Calculated properties

| crystal | space group | system | method | remark | result | observed |
|---|---|---|---|---|---|---|
| alpha-CsCl | Pm-3m | +0.5% biaxial strain in the (001) plane | GW (G₀W₀@PBE) | - | computed minimum direct energy gap 7.425 eV | unstrained CsCl (Pm-3m): band gap 8.3 eV |
| Cd3Se3O10 | P21, No. 4 | under biaxial strain of -3% in the (010) plane | PBE | - | computed minimum direct energy gap 3.258 eV | unstrained Cd3Se3O10 (P21): band gap 4.39 eV (298 K, UV-vis diffuse reflectance) |
| barium strontium hafnium oxide BaSrHf2O6 | P4/mmm, No. 123 | at p = 6 GPa | PBEsol | - | computed minimum direct energy gap 3.818 eV | - |
| rhombohedral BiFeO3 | R3c | +2.25% biaxial strain in the (0001) plane, other dimensions held | HSE06 | - | computed minimum direct energy gap 3.292 eV; maximum atom-resolved spin moment 4.129 μ_B | unstrained BiFeO3 (perovskite, R3c): ordered moment 3.7 μB (for Fe, neutron diffraction) |
| hafnium zirconium titanium oxide Hf2ZrTiO8 | P-42m, No. 111 | -1% [110] uniaxial strain | PBEsol | - | computed minimum direct energy gap 3.385 eV | - |
| γ-Ge3N4 | Fd-3m | -0.75% biaxial strain in the (001) plane | PBE+D3(BJ) | - | computed minimum direct energy gap 2.015 eV | - |
| fluorite-type SrCl2 | Fm-3m | - | PBEsol | - | computed minimum direct energy gap 5.342 eV | band gap 7.5 eV |
| MgGeAs2 | Pna21 | - | HSE06@PBE | - | computed minimum direct energy gap 1.509 eV | - |
| KLaSn2O6 | P4/mmm | +1.5% biaxial strain in the (001) plane | PBE+D3(BJ) | - | computed minimum direct energy gap 1.507 eV | - |
| ZrTi3O8 | C2/m | at 3 GPa | r2SCANh | - | computed minimum direct energy gap 3.275 eV | - |
| half-Heusler ZrPdSn | - | under biaxial strain of +0.75% in the (111) plane | GW (G₀W₀@PBE) | - | computed minimum direct energy gap 1.517 eV | - |
| MgY2GeO6 | P4/mmm | on the lattice of MgLa2GeO6 | B3LYP | - | computed minimum direct energy gap 4.832 eV | - |
| GaAlAsP | Pm | -1.5% uniaxial strain along [010] | HSE06@PBE | - | computed minimum direct energy gap 2.014 eV | - |
| scandium aluminate | R32, No. 155 | - | mBJ | - | computed minimum direct energy gap 5.890 eV | - |
| Hf3Se5Te | - | two-dimensional crystal, ε = +1.6% along the shortest lattice translation, zero transverse strain | GLLB-SC | - | computed minimum direct energy gap 1.958 eV | - |
| M'-type yttrium tantalate | - | - | HSE06 | - | computed minimum direct energy gap 6.021 eV | YTaO4 (C2/c): band gap 5.0 eV (transmittance) |
| scandium indium nitride ScInN2 | R-3m, No. 166 | - | HSE06 | - | computed minimum direct energy gap 2.672 eV | - |
| 8H-zinc sulfide | P63mc, No. 186 | under biaxial strain of +2% in the (0001) plane | GLLB-SC | - | computed minimum direct energy gap 3.478 eV | unstrained ZnS (8H, P63mc): band gap 3.83 eV |
| tungsten molybdenum sulfide WMoS4 | R3m, No. 160 | +1.5% [1-100] uniaxial strain | LDA | - | computed minimum direct energy gap 1.535 eV | unstrained Mo0.5W0.5S2 (alloy, P63/mmc): smallest direct gap 1.86 eV (300 K, A exciton transition energy, exciton binding not added) |
| CuPt-ordered In2PAs | - | +1% [0001] uniaxial strain | HSE03 | - | computed minimum direct energy gap 0.616 eV | - |
| Al2AsN | Cm, No. 8 | under biaxial strain of -1% in the (010) plane | optB88-vdW | doubtful: the gap is so narrow that the bands may be crossed or inverted | computed minimum direct energy gap 0.338 eV | - |
| lead zirconate | Cmcm, No. 63 | +2.4% [100] uniaxial strain | HSE06@PBE | - | computed minimum direct energy gap 3.211 eV | - |
| cinnabar CdTe | P3221 | on the lattice of HgTe | HSE06@PBE | - | computed minimum direct energy gap 0.921 eV | unstrained CdTe (F-43m): band gap 1.45 eV (bulk) |
| rocksalt sodium chloride | Fm-3m, No. 225 | - | PBE | - | computed minimum direct energy gap 5.197 eV | band gap 8.61 eV (NaCl structure) |
| gallium(II) sulfide | P63mc, No. 186 | - | r2SCAN+rVV10 | - | computed minimum direct energy gap 2.099 eV | GaS (P63/mmc): smallest direct gap 2.92 eV (modulated reflectance at room temperature) |
| strontium lanthanum gallate | I4mm, No. 107 | under biaxial strain of -1% in the (100) plane | PBEsol | - | computed minimum direct energy gap 3.501 eV | - |
| cubic gallium arsenide | - | under biaxial strain of +1% in the (110) plane | PBEsol | - | computed minimum direct energy gap 0.243 eV | unstrained GaAs (sphalerite, F-43m): band gap 1.43 eV (at Γ) |
| SnSiO4 | C2 | +1.6% uniaxial strain along [010] | HSE06@PBE | - | computed minimum direct energy gap 4.826 eV | - |
| gallium aluminum oxide GaAlO3 | Imma, No. 74 | - | PBEsol | - | computed minimum direct energy gap 2.003 eV | GaAlO3 (alloy, R-3c): band gap 6.45 eV (film, XPS energy-loss onset) |
| barium bismuthate | P21/c, No. 14 | cell parameters taken from SrBiO3 | PBEsol | doubtful: the gap is so narrow that the bands may be crossed or inverted | computed minimum direct energy gap 1.001 eV | - |
| gallium indium nitride GaInN2 | C2/m, No. 12 | - | HSE06 | - | computed minimum direct energy gap 1.703 eV | In0.5Ga0.5N (alloy, wurtzite, P63mc): band gap 1.75 eV (film, 295 K, optical absorption) |
| B2AsP | R3m, No. 160 | - | HSE06 | - | computed minimum direct energy gap 3.538 eV | - |